Simulation summary

Sn3Se2Te [Immm], (100) surface, 4.4 Å film / DFT (PBE) / IP 4.37 eV
2H β-gallium selenide, sheet, 2-layer-thick film / r2SCAN+D3(BJ) / IP 5.77 eV; vs expt.: GaSe (P-6m2): ionisation energy 5.4 eV (ultraviolet photoemission in ultrahigh vacuum)
zinc blende gallium nitride(110) surface [#216], 14.6-Å-thick slab / r2SCAN meta-GGA / IP 5.92 eV; vs expt.: GaN (P63mc): ionisation energy 7.5 eV (p-type; sum of electron affinity and band gap)
4H-silicon carbide(101̄0) surface, H-capped slab of thickness 5.3 Å / DFT (PBEsol) / IP 5.09 eV